Task: estimate the MS2 result for gamma-tungsten oxide (W18O49).
Answer: lattice constant a 14.047 Å, lattice constant b 3.784 Å, lattice constant c 17.713 Å and cell angle β 110.62 degrees
In the lab, it shows a = 18.329, b = 3.784, c = 14.037 Å (polycrystal, powder X-ray diffraction, on the paper's own axes).

Task: estimate the BLYP result for TiN.
Answer: energy of formation -1.6 eV/atom
In experiments on it, the formation enthalpy is -337.9 kJ/mol (fcc metal lattice, 298 K).

Task: estimate the HSE result for HgCr2Se4 in Fd-3m.
Answer: spin moment of Cr 3.03 μB
In the lab, it shows an ordered moment of 3 μB (for Cr, 2 K, saturation magnetization per Cr ion).

Task: estimate the r²SCAN result for Y-211 (BaY2CuO5).
Answer: cohesive energy 6.14 eV per atom

Task: estimate the HSE06+D3 result for α-VIr in Cmmm.
Answer: lattice constant a 5.607 Å, lattice constant b 6.618 Å and lattice constant c 2.787 Å
In experiments on VIr (Cmmm), a = 5.791, b = 6.756, c = 2.796 Å (diffraction, on the paper's own axes).

Task: estimate the B3LYP result for corundum-type V2O3 in R-3c (remark: in its own antiferromagnetic order).
Answer: net moment 0.0 μB/atom

Task: estimate the AM05 result for tetragonal LaCuOTe in P4/nmm.
Answer: lattice constant a 4.135 Å and lattice constant c 9.220 Å
In experiments on LaCuOTe (P4/nmm), a = 4.181, c = 9.344 Å.

Task: estimate the revTPSS result for bcc Fe.
Answer: lattice constant a 2.790 Å
Measurements on it find a = 2.866 Å (bcc, 293 K, high-purity iron).

Q: What does r2SCAN+rVV10 give for cubic EuB6 in Pm-3m?
A: The lattice constant a is 4.145 Å.
In the lab, EuB6 (Pm-3m) shows a = 4.175 Å (CaB6 type).

Q: What does GGA-PBEsol give for PbHfO3 in Pbam (remark: of the electrons alone, at long wavelengths)?
A: The refractive index is 2.48 and the birefringence is 0.0496.

Task: estimate the LDA result for titanite-type CaSi2O5 in C2/c.
Answer: lattice constant a 6.281 Å, lattice constant b 8.319 Å, lattice constant c 6.510 Å and cell angle β 113.29 degrees
Experimentally, it has a = 6.342 Å (single crystal, single-crystal X-ray diffraction at room pressure, on the paper's own axes).

Q: What does r2SCANh give for TmPO4 in I41/amd?
A: The volume is 11 Å³/atom.
In the lab, TmPO4 (I41/amd) shows a volume of 11.62 Å³/atom (diffraction).

Task: estimate the revTPSS result for L12 ScPt3 in Pm-3m.
Answer: volume 15 Å³/atom
As measured, it has a volume of 15.45 Å³/atom (diffraction).

Task: estimate the B3LYP result for rhombohedral BiSbTeSe2 in R3m (remark: it relaxed far from the starting structure).
Answer: calculated least direct gap 1.93 eV
In experiments on BiSbTeSe2 (tetradymite solid solution, R-3m), the band gap is 0.3 eV (77 K, scanning tunneling spectroscopy).

Task: estimate the r2SCANh result for monoclinic Li3BO3 in P2_1/c.
Answer: volume 9 Å³/atom
As measured, it has a volume of 8.74 Å³/atom (diffraction).

Task: estimate the vdW-DF3-opt2 result for monoclinic Cu6Sn5.
Answer: energy of formation 0.0 eV/atom
As measured, it has a formation enthalpy of -77.4 kJ/mol, or -0.07293 eV/atom (η', 298 K).

Task: estimate the r2SCAN+U result for hexagonal Ni2Mo3O8 in P6_3mc.
Answer: lattice constant a 5.745 Å and lattice constant c 9.937 Å
Experiment gives Ni2Mo3O8 (P63mc) a = 5.747, c = 9.863 Å (15 K, neutron powder diffraction).

Q: What does BLYP give for Heusler Co2MnGe?
A: The lattice constant a is 5.823 Å.
As measured, Co2MnGe (Fm-3m) has a = 5.749 Å (Heusler).

Task: estimate the optB86b-vdW result for Gd2O3 in Ia-3.
Answer: spin moment of Gd 6.79 μB

Q: What does B3LYP give for B2S3-I (remark: it relaxed far from the starting structure)?
A: The calculated band gap is 4.1 eV.
Measurements on B2S3 (phase not stated) find a band gap of 3.7 eV.

Q: What does BEEF-vdW, under hydrostatic pressure give for ilmenite FeTiO3 in R-3?
A: The bulk modulus is 154 GPa.
Experimentally, FeTiO3 (R-3) has a bulk modulus of 181 GPa (powder, synchrotron X-ray diffraction in a multi-anvil press).

Task: estimate the HSEsol result for cubic C in Fd-3m.
Answer: isotropic shear modulus 569 GPa, isotropic Young's modulus 1223 GPa, isotropic Poisson's ratio 0.0755, elastic constant C11 1150 GPa, elastic constant C12 146 GPa and elastic constant C13 146 GPa
Experimentally, C (Fd-3m) has a shear modulus of 520 GPa (diamond), a Young's modulus of 1140 GPa (diamond, approximate), a Poisson's ratio of 0.0691 (single crystal), a C11 of 1076 GPa (diamond, single crystal, 298 K, adiabatic) and a C12 of 125 GPa (cubic, single crystal).

Q: What does BLYP give for PrScO3 in Pnma?
A: The electronic permittivity is 4.82.

Task: estimate the HSEsol result for epsilon-Cu3Sn in Cmcm.
Answer: volume 14 Å³/atom
Measurements on Cu3Sn (Cmcm) find a volume of 14.29 Å³/atom (293 K, diffraction).

Q: What does revPBE+D3 give for monoclinic K2Mo3O10 in C2/c?
A: The energy of formation is -2.0 eV/atom.

Task: estimate the HLE17 result for K3Ta2AsSe11 in Cc (on the r2SCAN+rVV10 structure).
Answer: calculated least direct gap 1.52 eV

Q: What does r2SCAN0 give for orthorhombic Th2Se5 in Pbcn?
A: The calculated band gap is 2.3 eV.

Q: What does G0W0 and the Wannier-Mott model, for the lowest exciton, which may be dark or indirect give for wurtzite-derived Zn2PN3 (geometry: r2SCAN) (remark: estimated for the indirect exciton, with the direct one at 5.10 eV, and with the binding by the Wannier–Mott model)?
A: The calculated optical gap is 4.28 eV.
When Zn2PN3 (Cmc21) is measured, the optical gap is 3.7 eV (at an unstated temperature, by diffuse reflectance spectroscopy, on a powder).

Task: estimate the HISS result for tetragonal Pb3O4 (geometry: r2SCAN).
Answer: calculated least direct gap 2.56 eV

Task: estimate the SCAN result for K4Si23 clathrate.
Answer: longitudinal speed of sound 8.12 km/s, transverse speed of sound 4.93 km/s and Debye temperature 597 K
Measurements on it find a Debye temperature of 577 K (type-I clathrate).

Task: estimate the mBJ result for orthorhombic GeS in Pnma (geometry optimized at the r²SCAN+rVV10 level).
Answer: calculated band gap 1.5 eV
When it is measured, the band gap is 1.6 eV.

Task: estimate the PBE0 result for tetragonal LiYF4 in I4_1/a.
Answer: Debye temperature 436 K